Calculations on cadmium zinc selenide (Cd3ZnSe4) in R3m with PET-MAD-S 1.6+D3(BJ) (machine-learned potential) yield an energy of formation of -0.8 eV/atom.

With r2SCAN+D3(BJ)-ATM, we obtain for MgTiPt2 in P4/mmm a net moment of 0.2 μB/atom.

Calculations on sodium lanthanum telluride (NaLaTe2) in R-3m with r2SCAN+D4 yield an energy of formation of -1.7 eV/atom.

With SCAN, we obtain for AsLa2P4Sc3 in Imm2 (biaxial ε∥ = +0.8%, (010) plane) a density of states within about 0.2 eV of the Fermi level of 0.079 states/eV per atom.

With HSE06 hybrid DFT, we obtain for intermetallic V2In in I4/mmm (+1.5% axial strain in the [001] direction) a density of states within about 0.2 eV of the Fermi level of 0.431 states/eV per atom, a mean Fermi velocity of 5.548 10⁵ m/s, an energy relative to the unstrained cell of 1.966 meV/atom and a uniaxial stress, positive in tension of 2.553 GPa.

With WC, we obtain for intermetallic Nb5Fe in P4/mmm a density of states within about 0.4 eV of the Fermi level of 1.038 states/eV per atom, a spin polarisation near the Fermi level of 6.47 % and a largest spin moment on one atom of 1.175 μB.

Calculations on GeHg4Se4Si3 in Cm with r2SCAN meta-GGA yield a highest zone-centre vibration of the computed cell of 309.9 cm⁻¹.

Calculations on AsCd4CsP2 in P4/mmm with optB88-vdW yield a volume of 27 Å³/atom.

Calculations on indium aluminum nitride (In2AlN3) in P3m1 with M06-HF yield a calculated band gap of 7.5 eV.

Calculations on epsilon-NNi3 ((10-10)-plane biaxial strain: +2.4%, cell clamped out of plane) with DFT (PBEsol) yield a lowest optical phonon at the zone centre (negative if imaginary) of 138.1 cm⁻¹.

Calculations on NaBaTeF in P4/nmm with optB88-vdW (remark: doubtful) yield a hole mass (harmonic mean over directions) of 0.756 m_e.

In experiments on LiNbO3 (R3c), a = 5.147, c = 13.856 Å (stoichiometric, hexagonal axes) and the density is 4700 kg/m³ (single crystal, trigonal 3m). With DFT (PBEsol), we obtain for rhombohedral LiNbO3 in R3c a lattice constant a of 5.133 Å, a lattice constant c of 13.81 Å, a density of 4.673 g/cm³, a mean distance to the nearest neighbour of 1.917 Å and a mean distance from Nb to its 6 nearest neighbours of 1.997 Å.

Experimentally, NaNbO3 (Pbcm) has a smallest direct gap of 4.45 eV (295 K, spectroscopic ellipsometry). With HSE06 hybrid DFT, we obtain for ilmenite-type NaNbO3 in R-3 a calculated smallest direct gap of 5.674 eV.

Calculations on AlCu3 in R-3m with HSE06 hybrid DFT yield a density of states within about 0.4 eV of the Fermi level of 0.241 states/eV per atom and a highest zone-centre vibration of the computed cell of 285.8 cm⁻¹.

Calculations on GeS2 in Pnnm with HSE06 hybrid DFT yield a calculated smallest direct gap of 1.281 eV.

Calculations on HfZr3CN2 in Imm2 with HSE06 hybrid DFT yield a density of states within about 0.2 eV of the Fermi level of 0.495 states/eV per atom.